DFT results

At the GGA-PBEsol level, a (100)-oriented surface of PtPdGeSi (Pmn2_1) (7.2 Å film) shows an average nearest-neighbor distance of 2.405 angstrom, a film thickness t from the outermost nuclear positions of 5.490 angstrom and a min. internuclear distance of 2.337 angstrom.
According to GGA-PBEsol, InGaS3 (R3c) has a calculated energy band gap of 0.3 eV. Experimentally, InGaS3 (P61) has a band gap of 2.73 eV (imaging spectroscopic ellipsometry).
According to MACE-MPA-0+D3(BJ) (machine-learned potential), W3MoS4Se4 (Pm) has an atomic volume of 19 Å^3/atom.
According to WC, B1 vanadium carbide has a DOS near E_F (about ±0.2 eV) of 0.568 states/eV per atom and a Fermi velocity averaged over the Fermi surface of 4.649 10⁵ m/s.
At the LDA level, a sheet of BiSb3Te6 (Pm) (2 layers) shows a VBM depth below vacuum of 5.0 eV.
According to WC, a (110)-oriented surface of β-PdCu (10.7 Å film) (remark: doubtful: it includes the strain energy of another functional's geometry) has a surface energy γ of 1.7 J/m².
According to PET-OMAD-S+D3(BJ) (machine-learned potential), As substituting for S in MoSSe (P-6m2) (1 in 8) has a substitution energy of 1.6 eV.
At the r²SCAN+D4 level, a neutral vacant Se site (next to 1 Bi and 5 Sb) in a sheet of BiSb3Se3Te3 (20-atom cell) (remark: doubtful) shows a conduction band minimum below the vacuum level of 4.1 eV.
According to r²SCAN, the (11-20) surface of InGa2PAs2 (P3m1) (8.2 Å film) has a VBM depth below vacuum of 5.3 eV.
According to r²SCAN, a (11-20)-oriented surface of PtAg3Cu4 (R3m) (5.4 Å film) (remark: doubtful: it includes the strain energy of another functional's geometry) has a surface energy γ of 1.4 J/m².
At the rSCAN level, In10SbP3As6 (P1) (remark: doubtful: it includes the strain energy of another functional's geometry) shows an enthalpy of formation of -0.4 eV/atom.
According to r²SCAN, the (110) surface of thortveitite (Sc2Si2O7) (C2/m) (15.2 Å film) has a VBM depth below vacuum of 7.5 eV.